Computed values

When C23H6F10O2S2 (space group P-1) (at 1 GPa) is calculated with r²SCAN+D3(BJ) (remark: doubtful: the cell isn't fully relaxed), the harmonic mean of the directional hole effective masses is 2.349 m_e. When VCo2Pb (space group #225) is calculated with DFT (LDA), the formation enthalpy is 0.2 eV/atom. We ran DFT (PBEsol) on MgHg3Se4 (space group #38) and found that its ΔE relative to the I-42m configuration is -1.753 meV/atom. When Sr2GeS4 (space group P21/m) is calculated with B3LYP, the theoretical band-gap energy is 3.9 eV. When Ba2CoPtN (space group #123) is calculated with hybrid DFT (HSE06) (remark: not the ground state; doubtful), the formation enthalpy is -0.4 eV/atom. We ran DFT (r2SCAN) on ST12 Ge and found that its a is 5.948 Å, its length of lattice vector c is 7.101 Å, its mass density is 5.761 g cm⁻³ and its average nearest-neighbor distance is 2.485 Å. In the lab, Ge (P43212) shows a = 5.93, c = 6.98 Å (γ, tP12, metastable, decompressed from β-Ge) and a density of 5880 kg/m³ (γ, tP12, metastable, decompressed from high pressure). We ran DFT (PBEsol) on Pd3Ni3GeSi5 (space group P4mm) and found that its mean density of states in a window of roughly ±0.4 eV centred on EF is 0.298 states/eV per atom. We ran DD-RSH-CAM on PdO2F2 (space group #2) (under an applied pressure of 0.5 GPa) and found that its theoretical minimum direct energy gap is 3.277 eV. When Ba2MnO3 (space group #164) (under an applied pressure of 16 GPa) is calculated with HLE17, the highest spin moment of any atom is 4.595 μB. We ran SG4 on Ti6MoCu (space group #65) (remark: doubtful: it includes the strain energy of another functional's geometry) and found that its ΔE relative to the I4/mmm configuration is -2.171 meV/atom. We ran r²SCAN+D3(BJ) on C8H14O4 (space group P1) (+1% biaxial strain in the (010) plane, other dimensions held) (remark: doubtful) and found that its conduction-band effective mass is 6.85 m_e. We ran PET-OMat-S (machine-learned potential) on Cd5Hg3S7Te (space group #8) and found that its G_VRH is 15.99 GPa, its VRH Young's modulus is 43.23 GPa, its ν_VRH is 0.352, its longitudinal sound velocity vl (polycrystalline) is 3.506 km s⁻¹, its shear sound speed (polycrystalline) is 1.675 km s⁻¹ and its Debye temperature (elastic) is 185.6 K. When MgAu2Ga (space group #225) is calculated with r²SCAN+D4, the mean density of states in a window of roughly ±0.2 eV centred on EF is 0.266 states/eV per atom and the average Fermi velocity is 11.98 10⁵ m/s. We ran r²SCAN+D3(BJ) on α-N (space group #205) (under an applied pressure of 1.5 GPa) (remark: doubtful: the pseudopotential, basis or grid may have caused an error) and found that its theoretical minimum direct energy gap is 7.424 eV. Experimentally, N2 (Pa-3) has an optical gap of 8.5 eV (film, 6 K, VUV absorption). When NbRh (space group P2/m) is calculated with DFT (PBEsol), the mean density of states in a window of roughly ±0.2 eV centred on EF is 1.002 states/eV per atom. We ran DFT (PBEsol) on Mg5Ag6Cd (space group #71) and found that its bulk elastic modulus is 77 GPa. We ran DFT (r2SCAN) on HfSi3S8 (space group #12) and found that its conduction-band effective mass is 0.40 m_e. We ran DFT (PBEsol) on cubic BaTiO3 (space group Pm-3m) (+1.5% shear strain between [001] and [110]) and found that its strain energy per atom is 1.097 meV/atom and its shear stress τ is 1.877 GPa. When LiSrHfNbO6 (space group #216) is calculated with B1WC, the average volume per atom is 13 Å³ per atom. When VAu2 (space group #63) ((010) biaxial strain, ε = +2.4%) is calculated with DFT (PBEsol), the a is 8.619 Å, the b is 4.707 Å, the length of lattice vector c is 4.893 Å, the mass density is 14.88 g cm⁻³, the average nearest-neighbor distance is 2.736 Å and the shortest Au–neighbor distance in the first coordination shell is 2.736 Å. In experiments on VAu2 (Cmcm), a = 8.482, b = 4.81, c = 4.684 Å (diffraction, on the paper's own axes). We ran DFT (r2SCAN) on Zr5Sb4 (space group #193) and found that its average volume per atom is 22 Å³ per atom. We ran PBEsol+D3(BJ) on SnS2 (space group #227) (under an applied pressure of 2 GPa) and found that its harmonic mean of the directional hole effective masses is 0.660 m_e. When C6H6Se4 (space group P21) (at 0.5 GPa) is calculated with HSE06+D3, the a is 6.439 Å, the b is 9.458 Å, the length of lattice vector c is 7.494 Å, the mass density is 2.922 g cm⁻³, the average nearest-neighbor distance is 1.335 Å and the shortest H–neighbor distance in the first coordination shell is 1.084 Å. We ran DFT (r2SCAN) on LaAgAuGa2 (space group #129) and found that its mean density of states in a window of roughly ±0.2 eV centred on EF is 0.534 states/eV per atom. We ran HSE06+D3(BJ) on Pd3TeSSe4 (space group #156) ((0001) biaxial strain, ε = +1.5%) and found that its mean density of states in a window of roughly ±0.2 eV centred on EF is 0.319 states/eV per atom. We ran DFT (PBEsol) on CaGaAsO (space group #186) (strained +2.25% in shear between [0001] and [1-100]) and found that its harmonic mean of the directional hole effective masses is 0.210 m_e, its strain energy per atom is 0.901 meV/atom and its shear stress τ is 0.688 GPa. When YAu4Hg2 (space group #139) is calculated with MN12-L, the 589 nm reflectivity is 64.62 %, the refractive index at a wavelength of 589 nm is 2.670, the optical constant k at λ = 589 nm is 4.089, the refractive index at a wavelength of 193 nm is 1.121 and the optical constant k at λ = 193 nm is 1.622. We ran hybrid DFT (HSE06) on LaYAgAl (space group #99) (remark: doubtful: it includes the strain energy of another functional's geometry) and found that its formation enthalpy is -0.4 eV/atom. We ran DFT (r2SCAN) on Zn2SSe (space group #8) and found that its harmonic mean of the directional hole effective masses is 0.405 m_e. We ran OFR2 on SrCoSb (space group P63/mmc) and found that its average volume per atom is 24 Å³ per atom. We ran SOGGA on RuPd5 (space group #12) (under uniaxial strain of -1.6% in the [100] direction) and found that its mean density of states in a window of roughly ±0.2 eV centred on EF is 1.554 states/eV per atom, its strain energy per atom is 2.935 meV/atom and its uniaxial normal stress (compression negative) is -4.169 GPa. We ran hybrid DFT (HSE06) on Ta2Nb3Ti2 (space group R-3m) and found that its formation enthalpy is 0.1 eV/atom.